DFT results

DFT (PBE) predicts that PtNiAsI [P3m1] (on the lattice of PdPtAsI) has a mean nearest-neighbour (NN) spacing of 2.586 angstrom and a mean distance between the nickel site and the 7 closest atoms of 2.652 angstrom.
PET-OMAD-S (machine-learned potential) predicts that Ba2ZrSnO6 [P4/mmm] (at 8 GPa) has an atomic volume of 14 Å³ per atom.
DFT (PBE) gives B2 CoTi [Pm-3m] a c12 of 119.8 GPa, a c44 of 68.50 GPa, a maximum local spin moment of 0.965 μ_B, a Poisson's ratio (Voigt–Reuss–Hill average) of 0.318, a vL (polycrystal) of 6.222 km s⁻¹ and a polycrystalline shear wave velocity of 3.215 km s⁻¹. Experimentally, it has a C12 of 129 GPa (rectangular parallelepiped resonance) and a C44 of 68 GPa (rectangular parallelepiped resonance).
DFT-LDA gives lithium tantalum niobium oxide (Li2TaNbO6) [C2] (+2% biaxial strain in the (100) plane, other dimensions held) (remark: doubtful) an electron effective mass m* of 3.38 m_0.
DFT (PBE) predicts that chromium manganese oxide (CrMnO4) [Cmmm] (at 15 GPa) has an electronic density of states near the Fermi level (within about 0.2 eV) of 0.325 states/eV per atom, a near-EF spin polarization of -69.45 % and a maximum local spin moment of 2.232 μ_B.
PBE+rVV10L predicts that PbSiN2 [P3m1] (-1% biaxial strain in the (0001) plane) (remark: doubtful) has an electron effective mass m* of 0.57 m_0.
DFT-LDA predicts that GeZrO4 [P21/m] has a ΔEf of -2.8 eV atom⁻¹.
MACE-MPA-0 (machine-learned potential) gives Pd3AgCuIn [P3m1] an atomic volume of 16 Å³ per atom.
DFT (PBEsol) gives magnesium cadmium oxide (Mg3Cd2O5) [Immm] (+1% biaxial strain in the (001) plane) a length of lattice vector a of 3.119 angstrom, a b of 4.481 angstrom, a lattice parameter c of 15.75 angstrom, a theoretical density of 5.700 g/cm3, a mean nearest-neighbour (NN) spacing of 2.150 angstrom and a shortest Cd–neighbor distance in the first coordination shell of 2.248 angstrom.
PET-OMat-S (machine-learned potential) predicts that Mg2Ag3In3 intermetallic [P-6m2] has an atomic volume of 21 Å³ per atom.
PET-OMAD-S (machine-learned potential) predicts that tin germanide (SnGe) [I-4m2] (+3.6% uniaxial strain along [110], other dimensions held) has an elastic strain energy of 8.315 meV atom⁻¹ and a uniaxial normal stress (compression negative) of 3.247 GPa.
DFT (PBEsol) gives 4H diamond (carbon) (+1.6% uniaxial strain along [0001], other dimensions held) a mean nearest-neighbour (NN) spacing of 1.540 angstrom, a shortest C–neighbor distance in the first coordination shell of 1.540 angstrom and a first-shell C bond distance (max.) of 1.587 angstrom.
DFT (PBEsol) predicts that TiSO5 [Pnma] (+1.6% biaxial strain in the (001) plane) (remark: doubtful) has a direction-averaged hole mass mh (harmonic mean) of 1.696 m_0.
WC predicts that Ruddlesden-Popper barium orthoplumbate has a calculated minimum direct band gap of 1.567 eV.
DFT (PBEsol) predicts that FeRu intermetallic [Pm-3m] (+2% biaxial strain in the (001) plane, other dimensions held) has a magnetic moment per atom of 0.0 μB/atom.
r2SCAN meta-GGA predicts that NiTiGeSi [Pm] (+1.6% biaxial strain in the (001) plane) has an electronic density of states near the Fermi level (within about 0.2 eV) of 0.567 states/eV per atom.
DFT (PBEsol) predicts that tantalum chromium molybdenum carbide (TaCrMoC3) [P3m1] (-2% biaxial strain in the (0001) plane) has a magnetic moment per atom of 0.2 μB/atom.
DFT (PBEsol) gives W4Mo [R-3m] (remark: without LO-TO splitting) a top zone-centre optical mode of 238 cm-1.
EAM (force field) gives Co [I4/mmm] (remark: doubtful: it relaxed to a cell whose proportions differ from the given one's by over 8%) a bulk modulus B of 203 GPa. When Co (P63/mmc) is measured, the bulk modulus is 191.4 GPa (300 K).
DFT (PBE) gives Ba3Ti2SnO9 [Cmmm] (+2.4% uniaxial strain along [100], other dimensions held) a calculated minimum direct band gap of 2.274 eV.
DFT (PBEsol) predicts that ZrAlCN [P4/mmm] (+0.75% biaxial strain in the (001) plane) has a lowest Γ-point phonon frequency excluding acoustic modes (imaginary reported as negative) of 124.3 cm-1.
DFT (PBEsol) gives tungsten germanide (W5Ge3) [P63/mcm] (+1.5% biaxial strain in the (0001) plane) a length of lattice vector a of 7.475 angstrom, a lattice parameter c of 5.087 angstrom, a theoretical density of 15.34 g/cm3, a mean nearest-neighbour (NN) spacing of 2.565 angstrom, a shortest W–neighbor distance in the first coordination shell of 2.544 angstrom and a first-shell W bond distance (max.) of 3.243 angstrom.
r2SCAN meta-GGA gives titanium molybdenum nitride (TiMoN) [I-4m2] (+1.6% biaxial strain in the (001) plane, other dimensions held) a mean nearest-neighbour (NN) spacing of 2.087 angstrom, a shortest Mo–neighbor distance in the first coordination shell of 2.088 angstrom and a first-shell Mo bond distance (max.) of 2.159 angstrom.
GW (G0W0@PBE) gives AlBNP [P3m1] (+2% biaxial strain in the (0001) plane, other dimensions held) a calculated minimum direct band gap of 2.128 eV.